{"compound": "C₄CaZr", "space_group": "No. 2", "method": "DFT (PBE)", "volume [Å³/atom]": 13.3}
{"compound": "AlAs₂In₂P", "space_group": "No. 44", "method": "rev-vdW-DF2", "volume [Å³/atom]": 26.2}
{"compound": "Si3Ge2Sn", "space_group": "P3m1", "system": "-2% uniaxial strain along [1-100]", "method": "DFT (PBE)", "volume [Å³/atom]": 23.6}
{"compound": "ZrW2HfSi4", "space_group": "Pmm2", "system": "at 4 GPa", "method": "DFT (PBE)", "volume [Å³/atom]": 16.1}
{"compound": "karrooite (magnesium dititanate)", "method": "GFN1-xTB (tight binding)", "volume [Å³/atom]": 9.9, "observed": "volume 11.37 Å³/atom (diffraction)"}
{"compound": "zinc-blende indium nitride", "system": "-3% biaxial strain in the (001) plane", "method": "PET-OMAD-S+D3(BJ) (machine-learned potential)", "volume [Å³/atom]": 14.9, "observed": "unstrained InN (P63mc): volume 15.39 Å³/atom (diffraction)"}
{"compound": "LaOs₃Pb₂", "space_group": "No. 191", "system": "at 3 GPa", "method": "DFT (PBE)", "volume [Å³/atom]": 21.0}
{"compound": "β-gallium(II) sulfide", "system": "-1.6% biaxial strain in the (0001) plane", "method": "PET-OMat-S+D3(BJ) (machine-learned potential)", "volume [Å³/atom]": 21.0, "observed": "unstrained GaS (P63/mmc): volume 21.57 Å³/atom (diffraction)"}
{"compound": "Al₃As₂Sb", "space_group": "No. 156", "system": "-3% biaxial strain in the (11-20) plane", "method": "DFT (PBE)", "volume [Å³/atom]": 24.7}
{"compound": "LaCu2In", "space_group": "Fm-3m", "system": "-4.5% uniaxial strain along [111]", "method": "WC", "volume [Å³/atom]": 18.9, "observed": "unstrained LaCu2In (Fm-3m): volume 20.04 Å³/atom (diffraction)"}
{"compound": "Ge₃LaRh", "space_group": "No. 107", "method": "DFT (PBEsol)", "volume [Å³/atom]": 19.4}
{"compound": "2H-zinc selenide", "system": "+3% biaxial strain in the (0001) plane", "method": "DFT (PBEsol)", "volume [Å³/atom]": 23.4, "observed": "unstrained ZnSe (P63mc): volume 22.39 Å³/atom (diffraction)"}
{"compound": "Hf3Zr2C4N", "space_group": "R3m", "method": "SevenNet-l3i5 (machine-learned potential)", "volume [Å³/atom]": 12.7}
{"compound": "Al₄Ni₃Pt", "space_group": "No. 146", "system": "at 6 GPa", "method": "CHGNet 0.3.0 (machine-learned potential)", "volume [Å³/atom]": 12.7}
{"compound": "Ag₂Al₂Cu", "space_group": "No. 71", "system": "+1% biaxial strain in the (001) plane", "method": "DFT (PBE)", "volume [Å³/atom]": 16.1}
{"compound": "AlGa₅P₆", "space_group": "No. 8", "method": "DFT (PBEsol)", "volume [Å³/atom]": 20.6}